Simulation summary

formula & symmetry & case & theory & remark & ionization potential [eV] & measured \\
\hline
orthorhombic PbSnS$_2$ & Amm2, No. 38 & (010)-oriented surface, d$_{slab}$ = 4.1 Å & HSE06@PBE & - & 5.45 & - \\
monoclinic SnSSe & C2/m, No. 12 & two-dimensional crystal, layer count 2 & PBE+D3(BJ) & - & 6.15 & - \\
Bi$_2$SeTe$_2$ & - & two-dimensional crystal & HSE06@PBE & - & 5.65 & - \\
monoclinic BiSbS$_3$ & Cm, No. 8 & two-dimensional crystal, 1L & HSE06@PBE & doubtful & 6.65 & - \\
GaAl2Sb3 & - & (11-20) film, about 9 Å thick ({110} on the underlying cubic axes), with P for the outermost Sb & PBE & - & 5.03 & - \\
MoSSe & - & two-dimensional crystal & PBEsol & doubtful & 6.02 & - \\
trigonal Sc$_2$GaN$_3$ & P$\bar{3}$m1, No. 164 & (10$\bar{1}$0)-oriented surface, d$_{slab}$ = 5.4 Å & rev-vdW-DF2 & - & 5.44 & - \\
orthorhombic CsSrCl$_3$ & Cmcm, No. 63 & (110)-oriented surface, d$_{slab}$ = 4.1 Å & PBEsol & - & 6.45 & - \\
AlP & - & slab model of the (110) surface, about 8 Å thick, with antimony in place of the outermost phosphorus & PBE & - & 4.35 & - \\
InGa4P3As2 & R3m & (11-20) surface, 4.0 Å film & rev-vdW-DF2 & - & 5.45 & - \\
rhombohedral RbAsF$_6$ & R$\bar{3}$, No. 148 & (11$\bar{2}$0)-oriented surface, d$_{slab}$ = 11.7 Å & LAK & - & 9.98 & - \\
beta-NaFeO2-type LiGaS$_2$ & - & (100)-oriented surface, d$_{slab}$ = 16.4 Å & PBE+D3(BJ) & - & 6.09 & - \\
rhombohedral InSe & R3m, No. 160 & two-dimensional crystal, layer count 3 & PBEsol+D3(BJ) & - & 5.50 & - \\
2H-WS$_2$ & P6$_3$/mmc, No. 194 & two-dimensional crystal, layer count 2 & optB88-vdW & - & 5.52 & WS2 (R3m): ionisation energy = 5.74 eV (film, 1 layer) \\
PbSnO2 & P4mm & sheet, 1 layer & rev-vdW-DF2 & doubtful & 4.52 & - \\
rhombohedral AgLiCl$_2$ & R$\bar{3}$m, No. 166 & (10$\bar{1}$0)-oriented surface, d$_{slab}$ = 5.4 Å & PBEsol & - & 6.01 & - \\
C & - & silicon on a lattice site (Si$_{C}$) in a sheet, doped with 3.12% silicon & LAK & doubtful & 4.48 & - \\
rhombohedral KScSTe & R3m, No. 160 & (11$\bar{2}$0)-oriented surface, d$_{slab}$ = 8.1 Å & PBE & - & 4.43 & - \\
monoclinic Cd$_2$Zn$_2$Se$_3$Te & Cm, No. 8 & (010)-oriented surface, d$_{slab}$ = 6.3 Å & r²SCAN & - & 5.84 & - \\
TiGaCl6 & R3 & sheet, 1 layer & HSE06 & - & 7.02 & - \\
BiSbTe3 & R3m & sheet, 1 layer & PBE0@PBE & doubtful & 5.56 & - \\
monoclinic Li$_4$GeSiS$_6$ & Cm, No. 8 & (010)-oriented surface, d$_{slab}$ = 11.8 Å & PBEsol & - & 5.96 & - \\
monoclinic Ga$_3$Al$_2$AsSb$_4$ & Cm, No. 8 & (010)-oriented surface, d$_{slab}$ = 4.3 Å & rev-vdW-DF2 & - & 4.98 & - \\
SnF4 & I4/mmm & sheet, 2 layers & r2SCAN+D3(BJ) & - & 11.30 & - \\
α-quartz BeF$_2$ & - & (0001)-oriented surface, d$_{slab}$ = 10.4 Å & PBE0@PBE & - & 11.94 & - \\
MgZnSe2 & - & (11-20) film, about 10 Å thick, with Te for the outermost Se & r²SCAN & - & 6.01 & - \\
chalcopyrite CuInSe$_2$ & - & (110)-oriented surface, d$_{slab}$ = 6.2 Å & PBE+D3(BJ) & - & 4.96 & CuInSe2 (I-42d): ionisation energy = 5.65 eV (single crystal, (011) face, photoelectron spectroscopy) \\
ZnAs & Pbca & (100) surface, 8.6 Å film & BLYP+D3 & - & 4.74 & - \\
rhombohedral NaAlSSe & R3m, No. 160 & (11$\bar{2}$0)-oriented surface, d$_{slab}$ = 9.0 Å & PBE0@PBE & - & 5.83 & - \\
trigonal MgHgSe$_2$ & P3m1, No. 156 & (11$\bar{2}$0)-oriented surface, d$_{slab}$ = 8.5 Å & HSE06@PBE & - & 6.33 & - \\
β-Si3N4 & P63/m & (0001) surface, 5.9 Å film & PW91 & - & 6.22 & - \\
monoclinic BaSeS & Cc, No. 9 & (010)-oriented surface, d$_{slab}$ = 7.4 Å & PBE & - & 3.79 & - \\